According to the Bethe-Salpeter equation (on r²SCAN's bands), La2O2Te (space group I4/mmm) has a Bethe-Salpeter binding energy E$_{b}$ of the first singlet exciton of 0.278 eV, an energy offset ΔE of the lowest optically bright exciton from the lowest singlet state of 0.000 meV, an energy spacing from the lowest singlet exciton (S$_{1}$) to the first nondark one of 0.000 meV, a total oscillator strength per unit volume of the lowest-energy bright exciton of 1.65 per nm³, an oscillator strength of the first bright exciton along its strongest polarization direction of 2.5 per nm³ and an energy of the lowest singlet exciton relative to the lowest triplet of 35.6 meV. At the DFT (r2SCAN) level, stannous chlorofluoride (space group Pnma) shows an ion-clamped dielectric constant of 3.91. At the G0W0 from r²SCAN level, NaInO2 (space group Fd-3m) (start: r²SCAN) shows a smallest direct quasiparticle gap from G0W0 on top of r2SCAN of 4.25 eV and a G₀W₀/r²SCAN gap difference E$_{g}$(direct) − E$_{g}$(fundamental) of 0.04 eV. Experimentally, NaInO2 (rhombohedral delafossite, R-3m) has a band gap of 3.9 eV (powder, diffuse reflectance spectroscopy). According to G0W0 from r²SCAN (with r²SCAN's spin-orbit coupling added), rhombohedral potassium iodate has a calculated E$_{g}$^dir (G0W0+SOC) of 4.44 eV and a calculated energy of the minimum direct gap above E$_{g}$ in G₀W₀ with SO coupling of 0.00 eV.